Computed values

Y4NiCu3Si4 (space group Pmm2) | r²SCAN, from the optical spectrum | ħω_p (Drude) 3.85 eV
YOBr (space group R-3m), scheme: MBD-FI, parts: layers | HSE06+TS (on r²SCAN+rVV10's structures) | exfoliation energy per unit area (HSE06+TS-vdW) 21.0 meV/Å^2
monoclinic NbO2(ClO2) (space group #5) | r²SCAN+rVV10 | formation energy per atom -1.54 eV atom⁻¹
rock-salt CaO, carriers: holes | full matrix elements in PBEsol, on HSE06's bands | hole mobility μh (full matrix elements) 17 cm² V⁻¹ s⁻¹
B1 TbTe | DFT-r2SCAN (remark: 4f moments left out) | total magnetic moment per atom 0.00 μ_B/atom
rhombohedral YAu6 (space group #148), spin-unpolarized | DFT-r2SCAN | mass density 16.09 g/cm³ | cohesive energy Ec 3.94 eV atom⁻¹ | total DOS at the Fermi energy 0.307 per eV per atom
ReB2-type RuB2 | DFT-r2SCAN | theoretical bandgap 0.00 eV [experimental value: RuB2 (Pmmn): band gap = 0 eV (a metal, no gap)]
rhombohedral La2GeI2 (space group #166) | r²SCAN with spin-orbit coupling | E_inv (r2SCAN, negative for inverted bands) 0.55 eV
BaIrSi3 (space group I4mm) | DFT-r2SCAN | logarithmic average phonon frequency ω_log in r2SCAN 19.7 meV | intrinsic London penetration depth calculated with r²SCAN 58 nm | r2SCAN superconducting coherence length in the clean limit 524 nm | superconducting gap variation over the Fermi surface (r2SCAN) 39 % | λ⟨ω²⟩ (r2SCAN) 281 meV²
hexagonal K3Ca2Cu2 (space group #187) | phonons alone in r²SCAN, at 300 K | mean free path of conduction electrons at 300 K with the r2SCAN meta-GGA 33.1 nm
tetragonal TlAlSe2 (space group #140) | DFT-r2SCAN | mean atomic volume 26.6 Å3/atom
orthorhombic IrSbSe (space group #29) | DFT-r2SCAN | electron effective mass for density of states calculations 0.68 mₑ | electron effective mass in the lightest direction 0.67 mₑ | largest principal value of the conduction-band effective mass tensor 0.74 mₑ | CB to CB+1 separation ΔE at the CBM k-point 0.54 eV | density of states effective mass of holes mdh 1.74 mₑ | smallest principal effective mass of holes 0.42 mₑ
cubic Na2AuIn (space group #216) | DFT-r2SCAN | transparency bandwidth above the lowest plasmon energy 0.00 eV | width of the energy window where the principal components of Re ε differ in sign 0.00 eV | CIELAB chroma C*ab 27 | lightness in CIE L*a*b* colour space 79 | CIELAB a* 24 | b* color value (+ yellow, − blue) 12
orthorhombic LuTiNbO6 (space group #44) | HSE06, of the electrons alone, at long wavelengths | birefringence Δn 0.030 | refraction index 2.498
orthorhombic KHBr2 (space group #62) | r²SCAN+rVV10 | total magnetic moment per atom 0.00 μ_B/atom
monoclinic AgSc(SO4)2 (space group #12) | r²SCAN+rVV10 | formation energy per atom -1.90 eV atom⁻¹
trigonal SbTeCl (space group #156) | r²SCAN+rVV10 | theoretical bandgap 1.20 eV
YRh3B2 (space group P6/mmm) | DFT-PBEsol | total magnetic moment per atom 0.00 μ_B/atom
tetragonal Cs5(N3)Cl4 (space group #123) | DFT-HSE06 | theoretical bandgap 5.33 eV
rhombohedral RbGeCl3 (space group #160) | DFT-HSE06 | mean atomic volume 34.4 Å3/atom [experimental value: RbGeCl3 (P21/m): volume = 30.86 Å³/atom (diffraction)]
potarite (PdHg) (space group P4/mmm) | r²SCAN+rVV10 | total magnetic moment per atom 0.00 μ_B/atom
trigonal Na12Sn2Te3 (space group #164) | DFT-r2SCAN | formation energy per atom -0.66 eV atom⁻¹
orthorhombic DyRhBi (space group #62) | DFT-r2SCAN (remark: 4f moments left out) | total magnetic moment per atom 0.00 μ_B/atom
monoclinic Cu2ZnB2Se5 (space group #5) | DFT-HSE06 | total magnetic moment per atom 0.00 μ_B/atom
orthorhombic Ra2PtAu (space group #38) | DFT-r2SCAN | total magnetic moment per atom 0.00 μ_B/atom
rhombohedral double perovskite Ba2BiSbO6 | DFT-HSE06 | mean atomic volume 15.6 Å3/atom [experimental value: volume = 15.66 Å³/atom (diffraction)]
monoclinic Sn2SiSe4 (space group #7) | DFT-r2SCAN | mean atomic volume 31.7 Å3/atom
B2 ZrZn | DFT-r2SCAN | formation energy per atom -0.32 eV atom⁻¹
monoclinic Na3Ti2Si2O8(PO4) (space group #9) | DFT-r2SCAN (remark: without LO-TO splitting) | ω_max(Γ) 1143 cm-1
Rb2Hg3Se4 (space group Cm) | r²SCAN+rVV10 (remark: or more) | effective hole mass mh* along the direction of largest mass 50 mₑ
hexagonal K2ZnPF (space group #194) | r²SCAN+rVV10 | theoretical Kane energy at the minimum direct band gap 2.79 eV
CuAu-type NaBi | r²SCAN, for the best-conducting or the mean polarisation | lowest plasmon resonance energy (max-conductivity or avg. polarization) 3.62 eV